Computed values

As measured, BaCu4As2 (R-3m) has a volume of 18.09 Å³/atom (diffraction). When BaCu4As2 [No. 65] is calculated with HSE06 hybrid DFT, the volume is 18.9 Å³ per atom.
When CsCa4As3 [No. 123] is calculated with PBE0, the computed band gap is 1.81 eV.
We ran vdW-DF3-opt2 on CdI2-type silicon(IV) sulfide (-0.5% axial strain in the [11-20] direction) and found that its computed smallest direct gap is 1.929 eV.
When ZrPtS2Se2 [P3m1] is calculated with DFT-LDA, the formation energy is -0.98 eV per atom.
We ran DFT-LDA on MgCd3Te4 [No. 215] and found that its formation energy is -0.42 eV per atom.
We ran DFT-LDA on HfNbP [No. 189] and found that its density of states within about 0.2 eV of the Fermi level is 0.939 states/eV per atom.
We ran r2SCAN meta-GGA on Ti3VC2Si2 [No. 156] (in the unit cell of Ti3VC2Ge2) and found that its computed band gap is 0.00 eV.
When Lu2TaNbO8 [No. 3] is calculated with r2SCAN meta-GGA, the static dielectric constant is 17.5.